Simulation summary

- ordered W0.5Mo0.5O2 (P-3m1): PBE+D3(BJ) formation energy from the elements -1.89 eV atom⁻¹
- Nb3WO8 (P2/m), uniaxial strain ∥ [010]: -3%: GGA-PBEsol unit-cell parameter a 4.980 Å, lattice parameter b 2.732 Å, unit cell dimension c 9.978 Å, density 7.222 g cm⁻³, average distance from each atom to its closest neighbor 1.990 Å, min. O–1NN distance 1.958 Å
- BaSiO3 (Amm2), (001) in-plane biaxial strain of -2%: GGA-PBEsol unit-cell parameter a 3.128 Å, lattice parameter b 6.207 Å, unit cell dimension c 6.598 Å, density 5.533 g cm⁻³, average distance from each atom to its closest neighbor 1.851 Å, min. O–1NN distance 1.617 Å [observed: unstrained BaSiO3 (orthorhombic, P212121): density 4.399 g/cm³ (298 K)]
- rutile WO2 (P4_2/mnm): r2SCAN+SOC N(E) within ~0.2 eV of E_F 0.229 states/eV per atom
- Mg4SnGeSi2N8 (P1): GGA-PBE (remark: doubtful) hole effective mass m_h* harmonically averaged over directions 2.591 m_e
- PdPtSn8 (C222): GGA-PBE N(E) within ~0.2 eV of E_F 0.410 states/eV per atom
- Sr2Ca2Bi2O (Imm2): PBE+D3 theoretical bandgap energy 0.74 eV
- InPb2BiO6 (Fm-3m): GGA-PBE density 9.147 g cm⁻³, average distance from each atom to its closest neighbor 2.280 Å, unit-cell parameter a 8.461 Å, average distance from the In site to its 6 nearest neighbors 2.133 Å
- LuAuSn (F-43m): GGA-PBE Voigt-Reuss-Hill Poisson ratio ν_VRH 0.290, longitudinal wave velocity of the polycrystalline aggregate 3.553 km s⁻¹, S-wave velocity of the polycrystalline material 1.933 km s⁻¹, θ_D^el 220.8 K
- LaYH6O6 (P-6), (0001) in-plane biaxial strain of +2.4%: MS2 average electron effective mass 0.58 m_e
- TaFe3 (Fm-3m): WC net magnetization 1.27 μB/atom
- Be2Zn3S4Se (R3m), uniaxial strain ∥ [11-20]: +2.4%: PET-MAD-S 1.6 (machine-learned potential) ΔE vs. the undeformed cell 3.360 meV atom⁻¹, tension-positive uniaxial stress 2.459 GPa
- SiO2 (P6422), -0.5% uniaxial strain along [11-20]: r²SCAN unit cell dimension c 5.559 Å, density 2.437 g cm⁻³, average distance from each atom to its closest neighbor 1.608 Å, min. Si–1NN distance 1.607 Å, longest Si–neighbour distance in the first coordination sphere 1.608 Å, strain averaged over the two transverse directions 0.162 % [observed: unstrained SiO2 (high quartz, P6222): a = 4.999, c = 5.457 Å (high-temperature form); unstrained SiO2 (β-quartz, P6222): density 2.53 g/cm³]
- C (R-3m), uniaxial strain ∥ [1-100]: +0.5%: GFN1-xTB (tight binding) ΔE vs. the undeformed cell 0.710 meV atom⁻¹, tension-positive uniaxial stress 5.220 GPa
- CoNiSi4 (P4/mmm): revTPSS N(E) within ~0.2 eV of E_F 0.184 states/eV per atom
- zinc-blende SiGe (F-43m): Tersoff (force field) G_Hill 56.96 GPa, polycrystalline Young's modulus (Hill) 140.1 GPa, ΔE (vs. Cm phase) 2.21 meV atom⁻¹, Voigt-Reuss-Hill Poisson ratio ν_VRH 0.230, estimated Vickers hardness (empirical correlation) 8.601 GPa, longitudinal wave velocity of the polycrystalline aggregate 6.424 km s⁻¹
- Ge2SnSiO8 (Pm), (001) in-plane biaxial strain of -0.5%: PET-OMat-S+D3(BJ) (machine-learned potential) ΔE vs. the undeformed cell 0.522 meV atom⁻¹, average of the two in-plane principal stresses (tension taken as positive) -1.747 GPa
- ordered WS0.5Se1.5, sheet, -0.8% in-plane uniaxial strain perpendicular to the shortest lattice vector: Stillinger-Weber (force field) ΔE vs. the undeformed cell 0.741 meV atom⁻¹, uniaxial membrane stress (negative in compression) -0.989 N/m
- Cu2CdZn2O5 (R3m): LDA (remark: doubtful: it includes the strain energy of another functional's geometry) formation energy from the elements -1.02 eV atom⁻¹
- B1 HfN: GGA-PBE N(E) within ~0.2 eV of E_F 0.312 states/eV per atom, average Fermi velocity 10.66 10⁵ m/s, G_Hill 154.6 GPa, polycrystalline Young's modulus (Hill) 389.5 GPa, elastic constant C11 585.6 GPa, elastic constant C12 112.7 GPa [observed: shear modulus 202 GPa (cubic), Young's modulus 420 GPa (ceramic, 298 K, 5% porosity), C11 679 GPa (rock salt), C12 119 GPa (295 K, neutron scattering)]
- CsAlMnO4 (Imm2): PBE+U net magnetization 0.43 μB/atom
- TiNiGe (Pnma), (010) in-plane biaxial strain of +2.4%: GGA-PBEsol mean atomic volume 13.8 A^3/atom
- Tl2LiSbI6 (Fm-3m), constrained to the Cs2LiSbI6 lattice: LDA (remark: doubtful) hole effective mass m_h* harmonically averaged over directions 0.711 m_e
- Ti2GeO6 (C2): GGA-PBE theoretical bandgap energy 3.76 eV